Simulation summary

MoCu (P4/mmm)
functional: GGA-PBEsol
B0: 223 GPa

RbKCa2F6 (Fm-3m), +2% uniaxial strain along [001]
functional: GGA-PBE
remark: doubtful
hole effective mass mh* harmonically averaged over directions: 3.849 m_0

Fe2OSe (I-4m2)
functional: GGA-PBE
remark: not the ground state
DOS within ~0.2 eV of EF: 0.858 states/eV per atom
Fermi-surface average of vF: 1.353 10⁵ m/s
degree of spin polarisation around EF: -68.48 %
largest on-site spin moment: 2.726 Bohr magnetons

Lu2Zn17 (R-3m)
functional: GGA-PBE
V/N: 15.9 Å³ per atom
experiment: volume 15.85 Å³/atom (diffraction)

CaSrFeBiO6 (F-43m)
functional: GGA-PBEsol
remark: not the ground state
ρ: 6.189 g/cm3
⟨dNN⟩: 2.090 Å
a: 8.063 Å
average nearest-neighbor distance at the 12-coordinate Ca site: 2.855 Å

ordered Hf0.5Ti0.5O2 (Pc), +1.5% [001] uniaxial strain
functional: r²SCAN
remark: doubtful
me*: 2.62 m_0

LaFe3CoB (P6/mmm)
functional: GGA-PBE
a: 5.168 Å
unit-cell parameter c: 7.038 Å

InGaPSb (Pmm2)
functional: PET-MAD-S 1.6+D3(BJ) (machine-learned potential)
V/N: 26.6 Å³ per atom

MnAs2O6 (P-31m)
functional: GGA-PBEsol
V/N: 10.6 Å³ per atom

GaAl5P6 (P3m1)
functional: GGA-PBEsol
formation enthalpy: -0.54 eV per atom

Ni3TeO6 (R3)
functional: AM05
remark: not the ground state
largest on-site spin moment: 1.557 Bohr magnetons
experiment: ordered moment 1.93 μB (for Ni, taken as equal on the three Ni sites, at 1.5 K, by neutron diffraction, on a powder)

HfMoO5 (Pm)
functional: HSE06@PBE
calculated direct band gap: 2.600 eV

Tl2Ga2Se3Te (P3m1)
functional: PBE+D3(BJ)
V/N: 28.5 Å³ per atom

Cu2GePAs (P4mm)
functional: GGA-PBE
V/N: 18.1 Å³ per atom

TiVWGe6 (P2)
functional: r²SCAN
remark: doubtful: it includes the strain energy of another functional's geometry
formation enthalpy: -0.12 eV per atom

ScBiSb2Se6, freestanding sheet
functional: WC
remark: doubtful
conduction band minimum below the vacuum level: 5.05 eV